Nb8C (C2/m) was studied in DFT-r2SCAN, where its volume equals 16.9 Å³/atom. PNTe (Cmcm) was studied in r²SCAN+rVV10, where its volume equals 24.5 Å³/atom. Within DFT-PBEsol, Ti2Co3CuGa2 (Pn-3m) is found to have a volume of 12.2 Å³/atom. Within r²SCAN+rVV10, Ge5Te3 (Cmcm) is found to have a volume of 28.4 Å³/atom. Rh2SbTe6 (Pm) was studied in r²SCAN+rVV10, where its volume equals 26.6 Å³/atom. Within r²SCAN+U, LiCuZnMn3O8 (P213) is found to have a volume of 9.9 Å³/atom. Ag2BiXeF11 (C2/c) was studied in r²SCAN+rVV10, where its volume equals 15.6 Å³/atom. Within r²SCANh, Zn4SbSe2I (I-42m) is found to have a volume of 26.4 Å³/atom. AlGeSe (R-3m) was studied in r²SCAN+rVV10, where its volume equals 24.2 Å³/atom. YRhTiO5 (Pbam) was studied in DFT-r2SCAN, where its volume equals 11.6 Å³/atom. Within DFT-r2SCAN, YTi4N5 (R-3m) is found to have a volume of 10.4 Å³/atom. Within DFT-PBEsol, Ni3Pd2 (R-3m) is found to have a volume of 12.3 Å³/atom. VZnC (C2/m) was studied in DFT-r2SCAN, where its volume equals 10.9 Å³/atom. Within DFT-r2SCAN, EuNi3N3 (R-3) is found to have a volume of 13.1 Å³/atom. Within r²SCAN+rVV10, CuNiCoSnS4 (Pc) is found to have a volume of 18.9 Å³/atom. Experiment gives SrZrO3 (Pnma) a volume of 13.79 Å³/atom (diffraction). SrZrO3 (C2/c) was studied in DFT-r2SCAN, where its volume equals 17.5 Å³/atom.